First-principles data

With DFT-r2SCAN, we obtain for Bi2Ni3Se2 (space group C2/m) a formation energy of -0.23 eV per atom.
Calculations on Be2C (space group Fm-3m) with DFT-r2SCAN yield a formation energy of -0.29 eV per atom. As measured, it has a formation enthalpy of -28 kcal/mol, or -0.405 eV/atom (cubic).
With r2SCAN+rVV10, we obtain for RbNaS (space group P4/nmm) a formation energy of -1.30 eV per atom.
Calculations on AgLa2OP2 (space group C2/m) with DFT-r2SCAN yield a formation energy of -1.88 eV per atom.
With DFT-r2SCAN, we obtain for monoclinic B2Mg2O5 a formation energy of -2.85 eV per atom.
With r2SCAN+U, we obtain for O4WZn2 (space group C2/c) a formation energy of -1.71 eV per atom.
Calculations on B2O6U (space group C2/c) with r2SCAN+rVV10 yield a formation energy of -2.89 eV per atom. Experiment gives it a formation enthalpy of -2543 kJ/mol (298.15 K, reaction calorimetry).
With r2SCAN+rVV10, we obtain for hexagonal N3W2 a formation energy of -0.24 eV per atom.
With DFT-r2SCAN, we obtain for BiCCaFO4 (space group Pcca) a formation energy of -2.29 eV per atom.
Calculations on AsMnNa (space group P4/nmm) with DFT-r2SCAN yield a formation energy of -0.68 eV per atom.
With DFT-r2SCAN, we obtain for CrLa3N5 (space group I4/mcm) a formation energy of -1.40 eV per atom.
With DFT-r2SCAN, we obtain for BiLuO4 (space group P2/c) a formation energy of -2.18 eV per atom.
With r2SCAN+rVV10, we obtain for BiOS2Sb (space group P4/nmm) a formation energy of -0.73 eV per atom.
With DFT-r2SCAN, we obtain for IrO6SnSr (space group P-31c) a formation energy of -1.69 eV per atom.
With DFT-r2SCAN, we obtain for C2NiY (space group Amm2) a formation energy of -0.44 eV per atom.
With DFT-r2SCAN, we obtain for I4O12Ti (space group P-1) a formation energy of -0.78 eV per atom.